- RbGdO2 (R-3m): DFT (r2SCAN) volume per atom 17.7 Å3/atom [lab value: volume 17.79 Å³/atom (diffraction)]
- Li2BaTe2 (P-3m1): DFT (r2SCAN) volume per atom 31.6 Å3/atom
- Sc3Te2Se2 (C2/m): DFT (r2SCAN) volume per atom 25.5 Å3/atom
- Ti5MoN6 (P6_3/mmc): DFT (r2SCAN) volume per atom 9.6 Å3/atom